{"formula": "NaYbS2", "sg": "R-3m", "case": "(11-20) surface, 7.8 Å film", "xc": "HSEsol", "remark": "4f levels left out", "calculated E_gap [eV]": 3.54, "observed": "bulk NaYbS2 (R-3m): optical gap 2.7 eV (roughly, at an unstated temperature, by optical absorption)"}
{"formula": "ScNi6C2S2", "sg": "Pm", "xc": "PET-OMat-S (machine-learned potential)", "formation energy from the elements [eV per atom]": -0.19}
{"formula": "BaCaTi2O6", "sg": "I-42m", "xc": "PBE+U", "calculated E_gap [eV]": 2.53}
{"formula": "alpha-tin(II) oxide", "case": "2D slab, 3L", "xc": "PBE+D3(BJ)", "cleavage energy [J m⁻²]": 0.58}